Calculated properties

Q: What does r²SCAN+rVV10 give for a perovskite SrTiO₃/SrHfO₃ (111) superlattice (repeat unit of 3 + 1 cation layers, cell fully relaxed in P1̄, pseudocubic a, b, c from shortest to longest) (remark: not checked against measurements)?
A: The a-axis lattice constant is 3.930 Å, the b lattice parameter is 3.933 Å, the c-axis lattice constant is 3.967 Å, the V/f.u. is 61.32 Å3, the average cation–anion–cation bond angle between linked octahedra is 168.9 degrees and the max. cell-angle deviation from 90° is 0.2 degrees.

Task: estimate the PBEsol result for layered hexagonal (held flat) Al0.75Sc0.25N with Ga on 16.7% of the cation sites (clamped to the wurtzite phase's (0001) plane at +2% biaxial strain, one quasi-random Al28Sc12Ga8N48 cell) (remark: not checked against measurements).
Answer: a-axis lattice constant 3.297 Å and c-axis lattice parameter 4.449 Å

Task: estimate the r²SCAN+rVV10 result for wz-GaN:Zn,Si with 8.33% Zn and 8.33% Si as percentages of all cation sites (no applied stress, one SQS realization with cell contents Ga₄₀Zn₄Si₄N₄₈) (remark: not checked against measurements).
Answer: a-axis lattice constant 3.162 Å and c-axis lattice parameter 5.157 Å

Q: What does LDA give for Zn₀.₆₇Mg₀.₃₃O, layered hexagonal, buckling suppressed by constraint, Ti dopant on 2.08% and compensating V_cation on 2.08% of cation sites (no applied stress, one SQS realization with cell contents Zn₃₀Mg₁₆TiO₄₈) (remark: not checked against measurements)?
A: The a-axis lattice constant is 3.407 Å and the c-axis lattice parameter is 4.294 Å.

Task: estimate the r²SCAN+rVV10 result for SrTiO₃ in the perovskite structure with 1 Mg and 2 La substituting for Ti and Sr, respectively, per 8 f.u. (stress-free P1 cell, most stable ordering found, pseudocubic frame with a ≤ b ≤ c) (remark: not checked against measurements).
Answer: a-axis lattice constant 3.889 Å, b lattice parameter 3.905 Å, c-axis lattice constant 3.918 Å, V/f.u. 59.49 Å3, average cation–anion–cation bond angle between linked octahedra 167.6 degrees and max. cell-angle deviation from 90° 0.3 degrees

Q: What does r2SCAN give for Sr₃Tl₅ in Cmcm (cell setting with b < a < c)?
A: The cell parameter a is 10.673 Å, the b-axis lattice constant is 8.683 Å and the c-axis lattice parameter is 11.168 Å.

Task: estimate the r²SCAN+rVV10 result for rocksalt-structured BeO (stress-free, space group Fm-3m, pseudocubic axes a ≤ b ≤ c) (remark: the rock-salt cell is probably only metastable; the structure is a saddle, not a minimum).
Answer: a-axis lattice constant 3.620 Å, b lattice parameter 3.620 Å, c-axis lattice constant 3.620 Å and V/f.u. 11.86 Å3

Q: What does r2SCAN give for Ga-doped layered hexagonal AlN (16.7% of cation sites, layers held flat) (no applied stress, one SQS realization with cell contents Al₄₀Ga₈N₄₈)?
A: The a-axis lattice constant is 3.296 Å and the c-axis lattice parameter is 4.229 Å.

Experimentally, IrSi (Pnma) has a = 5.558, b = 3.211, c = 6.273 Å (diffraction, on the paper's own axes).
Q: What does PBEsol give for MnP-type IrSi in Pnma (remark: the lattice has imaginary phonons at 295 K in one or more functionals)?
A: The cell parameter a is 5.5329 Å, the b-axis lattice constant is 3.2251 Å and the c-axis lattice parameter is 6.2723 Å.

Q: What does PBEsol give for wurtzite-type AlN with indium on 16.7% of the cation sites, filling adjoining basal planes sequentially (no applied stress or strain, modeled with an Al₄₀In₈N₄₈ cell) (remark: not checked against measurements)?
A: The a-axis lattice constant is 3.177 Å and the c-axis lattice parameter is 5.138 Å.

Task: estimate the r²SCAN+rVV10 result for rs-GaN with 4.17 cation% Ca and 4.17 cation% Hf (no applied stress, one SQS realization with cell contents Ga₄₄Ca₂Hf₂N₄₈) (remark: not checked against measurements).
Answer: a-axis lattice constant 4.259 Å

Experiment gives BaPtSb (P-6m2) a = 4.535, c = 4.884 Å (ordered AlB2 type).
Q: What does RPBE give for BaPtSb in P-6m2 (remark: without dispersion, so weakly bound layers or chains may lie too far apart)?
A: The cell parameter a is 4.645 Å and the c-axis lattice parameter is 5.018 Å.

Q: What does r2SCAN give for V₃GeN in Cmcm (b > c > a) (remark: a lower, magnetic state may exist)?
A: The cell parameter a is 3.027 Å, the b-axis lattice constant is 10.045 Å and the c-axis lattice parameter is 7.713 Å.

Q: What does LDA give for wz-AlN:Ga,Y with 16.7% Ga and 16.7% Y as percentages of all cation sites (no applied stress, one SQS realization with cell contents Al₃₂Ga₈Y₈N₄₈) (remark: not checked against measurements)?
A: The a-axis lattice constant is 3.215 Å and the c-axis lattice parameter is 5.071 Å.

Task: estimate the LDA result for layered hexagonal (held flat) AlN with Gd on 4.17% of the cation sites (stress-free, one quasi-random Al46Gd2N48 cell) (remark: not checked against measurements).
Answer: a-axis lattice constant 3.307 Å and c-axis lattice parameter 4.166 Å

Task: estimate the r²SCAN+rVV10 result for B1-phase AlN with Zr occupying 6.25% of the cation sites and 2.08% of the cation sites vacant for charge compensation (no applied stress, one SQS realization with cell contents Al₄₄Zr₃N₄₈) (remark: not checked against measurements).
Answer: a-axis lattice constant 4.087 Å

Task: estimate the PBEsol result for layered hexagonal (held flat) GaN with Ca on 12.5% of the cation sites and Hf on 12.5% of the cation sites (stress-free, one quasi-random Ga36Ca6Hf6N48 cell) (remark: not checked against measurements).
Answer: a-axis lattice constant 3.450 Å and c-axis lattice parameter 4.675 Å

Task: estimate the HSE06 result for wurtzite GaN with Zn on 4.17% of the cation sites and Hf on 4.17% of the cation sites (stress-free, one quasi-random Ga44Zn2Hf2N48 cell) (remark: not checked against measurements).
Answer: a-axis lattice constant 3.205 Å and c-axis lattice parameter 5.192 Å

Experimentally, ZrH (P42/mmc) has a = 3.243, c = 4.948 Å (diffraction).
Q: What does RPBE give for γ-ZrH?
A: The cell parameter a is 3.260 Å and the c-axis lattice parameter is 5.032 Å.

Task: estimate the LDA result for polar orthorhombic (Pca2_1) ZrO₂, Al on 3.12% of cation sites, Sc on 3.12% of cation sites, compensating O vacancies on 1.56% of O sites (no applied stress, one SQS realization with cell contents Zr₃₀AlScO₆₃) (remark: not checked against measurements).
Answer: a-axis lattice constant 5.193 Å, unit-cell parameter b 5.006 Å and c-axis lattice parameter 5.028 Å

Q: What does r2SCAN give for Hf₀.₅Zr₀.₅O₂:Ce (Pca2₁, Ce on 3.12% of cation sites) (no applied stress, one SQS realization with cell contents Zr₁₆Hf₁₅CeO₆₄)?
A: The a-axis lattice constant is 5.277 Å, the unit-cell parameter b is 5.065 Å and the c-axis lattice parameter is 5.093 Å.

Q: What does PBEsol give for La-doped layered hexagonal GaN (8.33% of cation sites, layers held flat) (epitaxially strained to the (0001) plane of the wurtzite phase at +3% biaxial strain, single Ga₄₄La₄N₄₈ SQS) (remark: not checked against measurements)?
A: The a-axis lattice constant is 3.350 Å and the c-axis lattice parameter is 4.897 Å.

Task: estimate the r2SCAN result for sphalerite-structure AlN:(Mg,Ta) with 16.7 at.% Mg and 8.33 at.% Ta relative to all cations (no applied stress, one SQS realization with cell contents Al₃₆Mg₈Ta₄N₄₈) (remark: not checked against measurements).
Answer: a-axis lattice constant 4.466 Å

Q: What does r²SCAN+rVV10 give for planar-constrained hexagonal h-GaN with 8.33% of the cations replaced by Sr and 8.33% by Zr (no applied stress, one SQS realization with cell contents Ga₄₀Sr₄Zr₄N₄₈) (remark: not checked against measurements)?
A: The a-axis lattice constant is 3.418 Å and the c-axis lattice parameter is 4.755 Å.

Task: estimate the PBEsol result for ZrO₂:Ce (Pca2₁, Ce on 6.25% of cation sites) ((111) epitaxial film, -3% biaxial strain, alloy modeled by one Zr₃₀Ce₂O₆₄ SQS) (remark: not checked against measurements).
Answer: a-axis lattice constant 5.199 Å, unit-cell parameter b 5.034 Å and c-axis lattice parameter 5.065 Å

Q: What does r2SCAN give for wz-AlN with a cation-site Sc concentration of 50% ((0001) epitaxial film, -2% biaxial strain, alloy modeled by one Al₂₄Sc₂₄N₄₈ SQS) (remark: not checked against measurements)?
A: The a-axis lattice constant is 3.309 Å and the c-axis lattice parameter is 5.067 Å.

Task: estimate the PBEsol result for rutile-phase TiO₂ containing 2 B in place of Ti and 1 vacant O site per 16 formula units (stress-free P1 cell, most stable atomic arrangement found, axes from the ideal rutile unit cell (a ≤ b)) (remark: not checked against measurements).
Answer: a-axis lattice constant 4.592 Å, b lattice parameter 4.610 Å, c-axis lattice constant 2.918 Å, V/f.u. 30.89 Å3 and max. cell-angle deviation from 90° 0.1 degrees

Q: What does LDA give for wz-AlN:B,Gd with 12.5% B and 12.5% Gd as percentages of all cation sites (no applied stress, one SQS realization with cell contents Al₃₆B₆Gd₆N₄₈) (remark: not checked against measurements)?
A: The a-axis lattice constant is 3.147 Å and the c-axis lattice parameter is 4.972 Å.

Q: What does r²SCAN+rVV10 give for B-doped layered hexagonal AlN (8.33% of cation sites, layers held flat) (epitaxially strained to the (0001) plane of the wurtzite phase at +3% biaxial strain, single Al₄₄B₄N₄₈ SQS) (remark: not checked against measurements)?
A: The a-axis lattice constant is 3.153 Å and the c-axis lattice parameter is 4.372 Å.

Q: What does r²SCAN+rVV10 give for perovskite SrTiO₃ with 7 Ti replaced by Zr in a supercell of 8 formula units (unstressed P1̄ structure, one quasi-random configuration, a ≤ b ≤ c in pseudocubic notation) (remark: not checked against measurements)?
A: The a-axis lattice constant is 4.072 Å, the b lattice parameter is 4.076 Å, the c-axis lattice constant is 4.079 Å, the V/f.u. is 67.71 Å3, the average cation–anion–cation bond angle between linked octahedra is 157.4 degrees and the max. cell-angle deviation from 90° is 0.2 degrees.

In experiments on Ni2VGa (Fm-3m), a = 5.806 Å (diffraction).
Q: What does r2SCAN give for Ni₂VGa in Fm3̄m (remark: the lattice has imaginary phonons at 295 K in one or more functionals)?
A: The cell parameter a is 5.741 Å.

Task: estimate the r2SCAN result for polar orthorhombic (Pca21) ZrO2 with Sr on 3.12% of the cation sites and W on 3.12% of the cation sites (stress-free, one quasi-random Zr30SrWO64 cell) (remark: not checked against measurements).
Answer: a-axis lattice constant 5.303 Å, unit-cell parameter b 5.086 Å and c-axis lattice parameter 5.114 Å